LaAuGa₆ in P4/mmm, #123, at 10 GPa
functional: r2SCAN meta-GGA
unit cell dimension a: 4.365 Å
unit-cell parameter c: 7.510 Å
mass per unit volume: 8.751 g/cc
mean nearest-neighbour (NN) spacing: 2.569 Å
shortest La nearest-neighbour distance: 3.253 Å
longest La–neighbour distance in the first coordination sphere: 3.303 Å

CsRb₂Mg₃H₉ in R3m, #160
functional: GGA-PBEsol
speed of sound (longitudinal, polycrystalline): 4.300 km/s
speed of sound (shear waves, polycrystal): 2.649 km/s
Debye temperature from elastic constants: 351.1 K

Al2AsSb in R3m
functional: GGA-PBEsol
cell volume per atom: 26.0 Å³ per atom

wolframite-type ScTaO₄, ε_[010] = -1%, uniaxial
functional: GGA-PBEsol
cell volume per atom: 11.5 Å³ per atom

BaS in P6₃/mmc, #194
functional: r2SCAN meta-GGA
cell volume per atom: 32.6 Å³ per atom
lab value: BaS (Fm-3m): volume 32.58 Å³/atom (diffraction)

Ba₂FeO₂F₂ in I4/mmm, #139, in the Sr₂FeO₂F₂ lattice
functional: HSE06 hybrid DFT
remark: without LO-TO splitting
top zone-centre optical mode: 465 cm⁻¹

MoPtNi₂ in Pmm2, #25
functional: GAM
cell volume per atom: 13.3 Å³ per atom

Sc₂PbTiO₆ in R3, #146, ε_biax = +3.6% in the (0001) plane, all other strains zero
functional: r2SCAN meta-GGA
mean nearest-neighbour (NN) spacing: 2.076 Å
shortest Ti nearest-neighbour distance: 1.963 Å
longest Ti–neighbour distance in the first coordination sphere: 2.095 Å

TaWV₂S₈ in Pmm2, #25, +2.4% biaxial strain parallel to (010)
functional: r2SCAN+D3(BJ)
lowest zone-center optical phonon frequency (negative if imaginary): 25.99 cm⁻¹

RbInO₂ in R3̄m, #166
functional: HSE06 hybrid DFT
calculated electronic band gap: 3.59 eV

Ba2Nb2O7 in C2/m
functional: BEEF-vdW
cell volume per atom: 21.1 Å³ per atom

Ba₂Sn₃O₈ in C2/m, #12, -0.75% biaxial strain parallel to (001)
functional: r2SCAN+D3(BJ)-ATM
cell volume per atom: 16.0 Å³ per atom